First-principles data

When InAsO4 (I-4, no. 82) (lattice fixed to that of InPO4) is calculated with DD-r²SCANH, the calculated smallest direct gap is 7.200 eV. When h-BN (P63/mmc) (+3.6% shear strain between [11-20] and [0001]) is calculated with GW (G0W0 from r²SCAN) (remark: doubtful: the step to a band edge, which was taken from another method's bands, may not hold here), the calculated smallest direct gap is 6.489 eV. Experiment gives BN (hexagonal (h-BN), P63/mmc) a smallest direct gap of 6.4 eV (film, 300 K, photocurrent spectroscopy). We ran r²SCAN on Ga2O3 (R3m, no. 160) and found that its calculated smallest direct gap is 2.623 eV. When Ga2O3 (β, C2/m) is measured, the smallest direct gap is 4.9 eV (ARPES). We ran HISS on C (Fd-3m) (+1.12% shear strain between [001] and [110]) and found that its calculated smallest direct gap is 7.672 eV, its energy relative to the unstrained cell is 1.387 meV/atom and its shear stress is 7.226 GPa. When unstrained C (diamond, Fd-3m) is measured, the smallest direct gap is 7.02 eV (single crystal, 295 K, type IIb, optical).